Computed values

V2Sn3Se10 (space group P-3m1), 2 GPa / r²SCAN+D3(BJ) / D(E) averaged from about 0.4 eV below to about 0.4 eV above E_F 0.386 states/eV per atom / DOS spin polarization near E_F 73.02 % / largest single-site spin moment (m_max) 1.584 μ_B
AgRhGeS4 (space group Imma) / WC / volume per atom 18.5 A^3/atom
Y2CrRu2 (space group Immm) / PBEsol+DMFT / largest long-lived d-shell local moment in the paramagnetic state 0.926 μ_B / largest unscreened (instantaneous) d-shell local moment 2.231 μ_B / mass enhancement m*/m 1.445
Hf9Ni11 (space group I4/m) / DFT-r2SCAN / a 9.811 angstrom / unit cell dimension c 6.383 angstrom / density 12.17 g cm⁻³ / average distance from each atom to its closest neighbor 2.610 angstrom [experiment: a = 9.801, c = 6.532 Å (polycrystal, powder XRD)]
NbFe2Ni5 (space group I4/mmm) / DFT-r2SCAN / single-crystal elastic constant C13 165.1 GPa / single-crystal elastic constant C33 285.5 GPa / single-crystal elastic constant C44 116.2 GPa / largest single-site spin moment (m_max) 2.733 μ_B / ν_H 0.321 / longitudinal wave velocity of the polycrystalline aggregate 5.925 km s⁻¹
RbIrS2 (space group P6_3/mmc) / DFT-HSE06 / volume per atom 20.9 A^3/atom
LaPtAl (space group C2/m), in the unit cell of LaNiAl / DFT-r2SCAN / bulk elastic modulus 122 GPa
BaCa5O6 (space group C2/m), +1.5% biaxial strain in the (001) plane / DFT-r2SCAN (remark: doubtful) / hole conductivity effective mass (directional harmonic mean) 1.325 m₀
Ga2AlN2P (space group P3m1), at 5 GPa / PBEsol+D3(BJ) / D(E) averaged from about 0.2 eV below to about 0.2 eV above E_F 0.093 states/eV per atom
CrIr3 (space group Pm-3m) / OFR2 / D(E) averaged from about 0.2 eV below to about 0.2 eV above E_F 0.704 states/eV per atom / average band velocity magnitude at E_F 5.819 10⁵ m/s / DOS spin polarization near E_F 40.46 % / largest single-site spin moment (m_max) 1.923 μ_B
Be3HgS4 (space group P-43m) / DFT-r2SCAN / hole conductivity effective mass (directional harmonic mean) 0.534 m₀ / Hill shear modulus 40.97 GPa / VRH-averaged elastic modulus E 106.1 GPa / single-crystal elastic constant C11 128.4 GPa / single-crystal elastic constant C12 65.13 GPa
Sr2TiO3F2 (space group P4/nmm) / DFT-PBEsol / formation energy -3.46 eV/atom
Cu4Cd3SnBi4 (space group P-43m) / vdW-DF3-opt1 / formation energy 0.09 eV/atom
AuBiOSe (space group P4/nmm), on the lattice of AgBiOSe / DFT-HSE06 / calculated lowest direct band-gap energy E_dir 0.875 eV
Ca2LaAg2Al7 (space group R-3m) / DFT-HSE06 (remark: doubtful: it includes the strain energy of another functional's geometry) / formation energy -0.39 eV/atom
ScAgS2 (space group P3m1) / MS-PBEl / electron effective mass 0.97 m₀
Sn6TeSe (space group Pmm2), +1.6% biaxial strain in the (010) plane / DFT (LDA) (remark: doubtful) / D(E) averaged from about 0.4 eV below to about 0.4 eV above E_F 0.412 states/eV per atom / energy difference ΔE with respect to the unstrained lattice 6.012 meV atom⁻¹
Ba4RhAu (space group C2/m) / DFT-r2SCAN / volume per atom 46.6 A^3/atom
Zr3PdNi3P4 (space group Pm) / PET-OMat-S (machine-learned potential) / bulk elastic modulus 149 GPa
B2S3 (space group P3_121) / DFT-PBEsol / static ε_r 8.8
MgY2Ag (space group Amm2) / AM05 (remark: doubtful: it includes the strain energy of another functional's geometry) / formation energy -0.10 eV/atom
AgCuHgSnSe4 (space group Ama2) / MS0 / calculated bandgap energy 0.00 eV
UPdAs2 (space group P4/nmm) / DFT-HSE06 / total magnetic moment per atom 0.00 Bohr magnetons per atom
BaZrO3 (space group I4/mcm) / DFT-r2SCAN / electron effective mass 0.52 m₀